Crystal, Space group, System, Theory, Remark, Result, measured
RbBa2GeO4F, "I4/mcm, no. 140", -, DFT-r2SCAN, -, static dielectric constant 12.3, -
CuBe4Si, F-43m, -, DFT-PBEsol, -, density 3.80 g/cm³; energy above competing phases 166 meV/atom; states at Fermi level 0.21 per eV per atom, -
gallium nitride (GaN), "P4_2/mnm, no. 136", -, DFT-HSE06, -, theoretical least direct gap 3.16 eV; theoretical band gap with spin-orbit coupling 3.15 eV, "GaN (wurtzite, P63mc): band gap = 3.4 eV (optical), band gap = 3.51 eV (2 K)"
(201)-oriented pyrite-type ZnS2 surface, -, -, DFT-r2SCAN, -, surface energy 0.43 J/m2, -
TaOBr2, "C2/m, no. 12", -, vdW-DF-cx, -, volume 24.4 Å³/atom, -
GeS2, "P4_2/nmc, no. 137", temperature: 300, r²SCAN+rVV10, -, lattice thermal conductivity along c at 300 K by the Boltzmann equation in r2SCAN 1.29 W/(m K), -
Rb5CuAs2, P63/mmc, -, DFT-HSE06, -, theoretical band gap 0.69 eV, -
NbOF, "P6_3mc, no. 186", -, r²SCAN+rVV10, -, formation energy -2.63 eV/atom, -
yttrium nickel oxide (Y2Ni2O7), "Fd-3m, no. 227", "(331)-oriented surface, no spin", DFT-r2SCAN, may be polar, surface energy 1.54 J/m2, -
BiOCl, "P4/ncc, no. 130", -, r²SCAN+rVV10, -, volume 20.8 Å³/atom, BiOCl (P4/nmm): volume = 18.59 Å³/atom (diffraction)
YMgIn3SnN6, "P3, no. 143", -, DFT-r2SCAN, -, density 5.93 g/cm³; cohesive energy 4.25 eV/atom, -
HfZr2GeO8, "I-42m, no. 121", -, DFT-r2SCAN, -, shear modulus 70 GPa; Young's modulus 191 GPa, -
Ta2VRe2 intermetallic, "I4mm, no. 107", -, "Ziman's formula (on r²SCAN's electron-phonon coupling, with PBEsol's spin-orbit correction)", -, "rise of the phonon-limited resistivity with temperature at 300 K in r2SCAN, with any correction for spin-orbit coupling 0.381 % per K", -
TlSbSeS, "P-1, no. 2", -, r²SCAN+rVV10, -, bulk modulus 23 GPa, -
ZnGaGeN3, "Cc, no. 9", -, DFT-HSE06, -, formation energy -0.35 eV/atom, -
barium indium phosphide (Ba3InP3), "Pnma, no. 62", "gap: G0W0, wavelength: 589, thickness: 50", DFT-r2SCAN, -, theoretical Kane energy of the transition across the least direct gap 0.00 eV, -
YIn2S4, Imma, -, r²SCAN+rVV10, -, bulk modulus 63 GPa, -
AgAsS2, "Cc, no. 9", -, "at 0 K, r²SCAN+rVV10", -, largest clamped Pockels coefficient r 46.33 pm/V; largest clamped n³r 1989.5 pm/V; clamped n³r over the permittivity along the field in the best direction 85.68 pm/V, -
Al2TaO4N, "Pnma, no. 62", -, DFT-r2SCAN, -, theoretical band gap 3.17 eV, -
YTh3C2As2, "R-3m, no. 166", spin-orbit: if heavy, "Ziman's formula (on r²SCAN's electron-phonon coupling, with PBEsol's spin-orbit correction)", -, "rise of the phonon-limited resistivity with temperature at 300 K in r2SCAN, with any correction for spin-orbit coupling 0.392 % per K", -
niobium molybdenum nitride (NbMoN2), "P-6m2, no. 187", spin-orbit: if heavy, "phonons alone in r²SCAN, at 300 K", -, "phonon-limited resistivity at 300 K in r2SCAN, with any correction for spin-orbit coupling 32.00 μΩ cm; mean free path of electrons at 300 K in r2SCAN, with any correction for spin-orbit coupling 3.2 nm", -
manganese iron boride (MnFe2B4), "Immm, no. 71", -, DFT-r2SCAN, -, density 6.28 g/cm³; energy above competing phases 29 meV/atom; cohesive energy 5.59 eV/atom; states at Fermi level 0.25 per eV per atom, -
erbium tungsten boride (ErWB4), "Pbam, no. 55", -, DFT-r2SCAN, -, volume 10.4 Å³/atom, -
potassium lead arsenide (KPbAs), "Pnma, no. 62", -, r²SCAN+rVV10, -, bulk modulus 19 GPa, -
potassium copper iron oxide (KCuFe2O4), "P-6m2, no. 187", -, r²SCAN+U, -, theoretical Kane energy of the transition across the least direct gap 0.13 eV; theoretical height of the onset of absorption above the band gap 0.05 eV; birefringence at 589 nm 0.252; refractive index at 589 nm 2.52, -
barium lead manganese oxide (Ba2Pb2Mn3O10), "Cmce, no. 64", -, r²SCAN+U, -, volume 13.8 Å³/atom, -
cesium cadmium antimonide (Cs2Cd5Sb4), "Cmcm, no. 63", temperature: 300, "Boltzmann equation in PET-MAD, on a structure that the potential relaxed and DFT didn't", without scattering by electrons, mean lattice thermal conductivity at 300 K by the Boltzmann equation in a learned potential 0.56 W/(m K); mean lattice thermal conductivity with one isotope of each element at 300 K by the Boltzmann equation in a learned potential 0.56 W/(m K), -
CuC2H6SeCl, "P2_1/c, no. 14", -, HSE06+D3, -, theoretical least direct gap 4.24 eV; theoretical band gap with spin-orbit coupling 4.21 eV; density 2.69 g/cm³; energy above competing phases 63 meV/atom, -
GaSbO4, I41md, "temperature: 300, bands: hse06, carriers: electrons, doping: 19", phonons at Γ and the response to a field (r²SCAN), -, "static permittivity, as AMSET was given it 11.9; polar phonon's effective energy 72 meV", -
Y3As2Se, "Immm, no. 71", spin-orbit: if heavy, "phonons alone in r²SCAN, at 300 K", -, "phonon-limited resistivity at 300 K 16.95 μΩ cm; mean free path of electrons at 300 K in r2SCAN, with any correction for spin-orbit coupling 13.3 nm", -
Na4Cl, R-3m, -, DFT-r2SCAN, -, density 1.28 g/cm³; energy above competing phases 74 meV/atom; cohesive energy 1.89 eV/atom; states at Fermi level 0.32 per eV per atom, -
SrWO4, Ia-3d, -, r²SCAN+U, -, magnetic moment 0.00 μB/atom, -